Simulation summary

According to r2SCAN+SOC, NiCoS2 in P-4m2 has a density of states within about 0.4 eV of the Fermi level of 0.699 states/eV per atom, a largest spin moment on one atom of 1.923 μB and a largest orbital moment on one atom, in size of 0.038 μB.
According to PBEsol, Ga3InN2As2 in R3m has a formation energy of 0.05 eV/atom.
At the HSE06 level, AlZr2 in I4/mmm (in the Ti2Al lattice) shows a calculated band gap of 0.00 eV. Measurements on unstrained AlZr2 (phase not stated) find a band gap of 0 eV (metallic, no gap).
According to LDA, hexagonal LiO in P63/mmc has a volume of 7.7 Å³/atom. Experimentally, it has a volume of 8.47 Å³/atom (diffraction).
At the PET-MAD-S 1.6+D3(BJ) (machine-learned potential) level, ordered In0.5Al0.5N in R-3m (-0.8% isotropic strain within the (11-20) plane) shows a volume of 10.1 Å³/atom.
At the PBEsol level, B3N2P in Imm2 (+1.2% isotropic strain within the (100) plane) shows a volume of 7.8 Å³/atom.
At the PET-MAD-S 1.6+D3(BJ) (machine-learned potential) level, RbKO2 in C2/c (+0.75% uniaxial strain along [001]) shows a lowest optical phonon at the zone centre (negative if imaginary) of 66.48 cm⁻¹.
According to PBEsol+D3(BJ), Sn3S2Se4 in Cm has a hole mass (harmonic mean over directions) of 0.453 m_e.